{"compound": "BN", "space_group": "P-6m2", "system": "(0001) biaxial strain, ε = +2%", "method": "r2SCAN+rVV10", "remark": "without LO-TO splitting", "highest Γ-point phonon frequency [cm⁻¹]": 1259, "measured": "unstrained BN (hexagonal layered (h-BN), P63/mmc): highest zone-centre phonon 1365 cm⁻¹ (powder, Raman spectroscopy)"}